First-principles data

Calculations on InGaN2 (P-4m2) with PET-OMAD-S (machine-learned potential) yield a shear modulus (Hill average) of 70.21 GPa, a Young's modulus (Hill average) of 182.6 GPa, an elastic constant C11 of 268.1 GPa, an elastic constant C12 of 61.03 GPa, an elastic constant C13 of 123.8 GPa and an elastic constant C33 of 216.7 GPa.

Calculations on CWZr (P3m1, no. 156) with PET-OMat-S (machine-learned potential) yield a shear modulus (Hill average) of 89.83 GPa, a Young's modulus (Hill average) of 234.8 GPa, an elastic constant C11 of 372.3 GPa, an elastic constant C12 of 106.7 GPa, an elastic constant C13 of 124.6 GPa and an elastic constant C33 of 365.9 GPa.

With DFT (PBE), we obtain for LiI (Fm-3m) a shear modulus (Hill average) of 12.41 GPa, a Young's modulus (Hill average) of 30.78 GPa, an elastic constant C11 of 33.14 GPa, an elastic constant C12 of 13.09 GPa and an elastic constant C44 of 14.31 GPa. Measurements on it find a shear modulus of 10.89 GPa (NaCl structure, polycrystal, 298 K, Voigt-Reuss-Hill average of single-crystal constants, from single-crystal elastic constants), a Young's modulus of 27.45 GPa (NaCl structure, polycrystal, 298 K, Voigt-Reuss-Hill average of single-crystal constants, from single-crystal elastic constants), a C11 of 29.07 GPa (NaCl type, single crystal, 295 K), a C12 of 14 GPa (NaCl type, 298 K, adiabatic) and a C44 of 13.5 GPa (rock salt, single crystal).

Calculations on AuCuIn₂ (P3̄m1, no. 164) with DFT (PBE) yield a formation energy of -0.1 eV per atom.

Calculations on AuK₃O (Pm3̄m, no. 221) (under biaxial strain of -1.5% in the (001) plane) with r2SCAN meta-GGA yield a calculated band gap of 0.7 eV.

Calculations on fcc Ca (Fm3̄m, no. 225) with DFT (PBEsol) yield a Poisson's ratio (Hill average) of 0.305, a longitudinal speed of sound in a polycrystal of 4.192 km/s, a transverse speed of sound in a polycrystal of 2.219 km/s and an elastic Debye temperature of 214.8 K. Experimentally, it has a Poisson's ratio of 0.305, a longitudinal speed of sound of 4.18 km/s (α (Cu type, fcc)), a transverse speed of sound of 2.49 km/s and a Debye temperature of 230 K (fcc, low-temperature value).

With DFT (PBEsol), we obtain for w-BN (P63mc) (+1% biaxial strain in the (10-10) plane) a volume of 6 Å³ per atom. Experimentally, unstrained BN (F-43m) has a volume of 5.91 Å³/atom (diffraction).

With PET-OMAD-S (machine-learned potential), we obtain for LiNO₃ (R3̄c, no. 167) a volume of 9 Å³ per atom.